{"compound": "EuCd2P2", "space_group": "P-3m1", "method": "B3LYP", "cell parameter a [Å]": 4.410, "lattice parameter c [Å]": 7.351, "experiment": "a = 4.324, c = 7.179 Å (powder X-ray diffraction)"}
{"compound": "NbFeSb", "space_group": "F-43m, no. 216", "method": "rVV10", "bulk modulus B [GPa]": 159}
{"compound": "CsCl-type TlI", "space_group": "Pm-3m", "method": "GGA-PBEsol", "zone-center TO phonon frequency [cm^-1]": 31.5, "experiment": "zone-centre TO phonon = 52 cm⁻¹ (CsCl type)"}
{"compound": "LuMnO3", "space_group": "P63cm", "method": "rev-vdW-DF2", "bulk modulus B [GPa]": 167}
{"compound": "hcp Tc", "space_group": "P63/mmc", "method": "r2SCAN+rVV10", "stiffness matrix element C33 [GPa]": 589, "stiffness matrix element C44 [GPa]": 119, "stiffness matrix element C66 [GPa]": 129}
{"compound": "rock-salt RbBr", "space_group": "Fm-3m", "method": "optB88-vdW", "stiffness matrix element C33 [GPa]": 39.8, "stiffness matrix element C44 [GPa]": 3.5, "stiffness matrix element C66 [GPa]": 3.5, "experiment": "C44 = 3.82 GPa"}
{"compound": "Ba4Ag3Ge20", "space_group": "Pm-3n, no. 223", "method": "r²SCAN", "cohesive energy [eV per atom]": 3.79}
{"compound": "K2AgIn3Se6", "space_group": "C2/c, no. 15", "method": "rev-vdW-DF2", "formation energy from the elements [eV per atom]": -0.73}
{"compound": "cubic Li2S", "method": "GGA-PBEsol", "cell parameter a [Å]": 5.655, "experiment": "a = 5.708 Å (antifluorite)"}
{"compound": "CeCo3B2", "space_group": "P6/mmm, no. 191", "method": "HSEsol", "net magnetic moment μ [μ_B/atom]": 0.04}
{"compound": "kagome CsTi3Bi5", "method": "optB88-vdW", "aggregate shear modulus [GPa]": 16.1, "orientation-averaged Young's modulus [GPa]": 40.7, "aggregate Poisson's ratio": 0.267, "stiffness matrix element C11 [GPa]": 81.8, "stiffness matrix element C12 [GPa]": 36.0, "stiffness matrix element C13 [GPa]": 14.6}
{"compound": "PbFeO(BO3)", "space_group": "Pnma, no. 62", "method": "PBE+D3, Reuss's bound, as under hydrostatic pressure", "remark": "D3 may have made this false", "bulk modulus B [GPa]": 56}
{"compound": "YFe3", "space_group": "R-3m", "method": "vdW-DF3-opt2", "net magnetic moment μ [μ_B/atom]": 1.26, "experiment": "net moment = 1.22 μB/atom (at a low temperature)"}
{"compound": "LiF", "space_group": "Fm-3m, no. 225", "method": "PBE+D3", "cell parameter a [Å]": 4.000, "experiment": "a = 4.028 Å"}
{"compound": "Ca12Al14O33", "space_group": "I-4, no. 82", "method": "GGA-PBE", "cell volume per atom [Å³/atom]": 14.9}
{"compound": "LaSbS2Br2", "space_group": "P21/c, no. 14", "method": "HSEsol", "cell parameter a [Å]": 8.725, "length of lattice vector b [Å]": 9.162, "lattice parameter c [Å]": 17.245, "β [deg]": 104.05}
{"compound": "NaCrSi2O6", "space_group": "C2/c, no. 15", "method": "PBE+U", "cell parameter a [Å]": 9.718, "length of lattice vector b [Å]": 8.818, "lattice parameter c [Å]": 5.342, "β [deg]": 107.77, "experiment": "a = 9.567, b = 8.695, c = 5.263 Å (10 K, neutron powder diffraction, on the paper's own axes)"}
{"compound": "tetragonal BaTiO3", "method": "DFT-LDA", "cell volume per atom [Å³/atom]": 12.3, "experiment": "volume = 12.85 Å³/atom (diffraction)"}
{"compound": "HgF2", "space_group": "Fm-3m", "method": "r2SCAN+D3", "cell parameter a [Å]": 5.532, "experiment": "a = 5.537 Å"}
{"compound": "InBr3", "space_group": "C2/m, no. 12", "method": "r²SCAN", "cell parameter a [Å]": 6.815, "length of lattice vector b [Å]": 11.793, "lattice parameter c [Å]": 6.941, "experiment": "a = 6.646, b = 11.641, c = 6.633 Å (diffraction, on the paper's own axes)"}
{"compound": "rock-salt RbI", "method": "vdW-DF2", "formation energy from the elements [eV per atom]": -1.62, "experiment": "formation enthalpy = -330.5 kJ/mol, or -1.713 eV/atom (NaCl type, 298 K)"}
{"compound": "RTA (RbTiO(AsO4))", "system": "on the r2SCAN+D4 structure", "method": "r²SCAN", "high-frequency dielectric constant": 3.59}
{"compound": "cubic GaV4Se8", "method": "PBE+D3", "formation energy from the elements [eV per atom]": -0.73}
{"compound": "NaSb", "space_group": "P21/c", "system": "on the r2SCAN+rVV10 structure", "method": "QSGW", "theoretical Eg (direct) [eV]": 1.49, "experiment": "band gap = 0.82 eV"}
{"compound": "K2Sn2S5", "space_group": "C2/c, no. 15", "method": "optB88-vdW", "formation energy from the elements [eV per atom]": -0.86}
{"compound": "KInSe2", "space_group": "C2/c, no. 15", "method": "r2SCAN+D4", "cell parameter a [Å]": 11.491, "length of lattice vector b [Å]": 11.484, "lattice parameter c [Å]": 15.635, "β [deg]": 100.81}
{"compound": "RhGa3", "space_group": "P42/mnm", "method": "revPBE+D3", "cell volume per atom [Å³/atom]": 17.0, "experiment": "RhGa3 (Cmc21): volume = 15.56 Å³/atom (diffraction)"}
{"compound": "NdGaO3", "space_group": "Pnma", "method": "GGA-PBEsol", "formation energy from the elements [eV per atom]": -2.72}
{"compound": "alpha-Zr", "space_group": "P63/mmc", "method": "r2SCANh", "cell parameter a [Å]": 3.251, "lattice parameter c [Å]": 5.150, "experiment": "a = 3.231 Å (α, hP2)"}
{"compound": "β-FeSO4", "method": "optB86b-vdW", "remark": "in its own antiferromagnetic order", "net magnetic moment μ [μ_B/atom]": 0.00}
{"compound": "rutile ZnF2", "space_group": "P42/mnm", "method": "RPBE", "theoretical Eg (direct) [eV]": 3.71, "experiment": "band gap = 7.0 eV"}
{"compound": "ε-FeSi", "method": "rVV10", "net magnetic moment μ [μ_B/atom]": 0.00, "experiment": "FeSi (phase not stated): saturation moment per atom = 0.1 μB (5 K, disordered alloy, per Fe atom, magnetisation measurements)"}